Computed values

formula; space group; case; functional; mean atomic volume [Å³/atom]; experimental value
hexagonal CdKSb; P6₃/mmc, hexagonal; -; r2SCAN+rVV10; 33; -
GdAu2In; Fm-3m; -; DFT-r2SCAN; 21; volume = 20.89 Å³/atom (diffraction)
Ca4Au5Ge3; Cm; -; DFT-r2SCAN; 21; -
triclinic WSb₃C₈N₈H₂₀F₂₄; P1, triclinic; -; r2SCAN+rVV10; 11; -
LuFeAl; Amm2; -; DFT-r2SCAN; 17; -
orthorhombic HgAg₂GeS₄; Pna2₁, orthorhombic; -; DFT-r2SCAN; 23; -
tetragonal MnTl₂Cl₄; I4/mmm, tetragonal; -; r2SCAN+rVV10; 27; -
monoclinic Pt₅Y₂Ge₃; C2/c, monoclinic; NSP calculation; DFT-r2SCAN; 18; -
wurtzite LiBr; P63mc; -; DFT-HSE06; 25; LiBr (Fm-3m): volume = 20.81 Å³/atom (diffraction)
monoclinic ZrSi₂O₆; C2/c, monoclinic; -; DFT-r2SCAN; 13; -
K30NaCuF32; Pm-3m; no spin; PBE0; 19; -
trigonal Nd₂TeS₂; P3̄m1, trigonal; -; HSE06+D3; 28; volume = 28.33 Å³/atom (diffraction)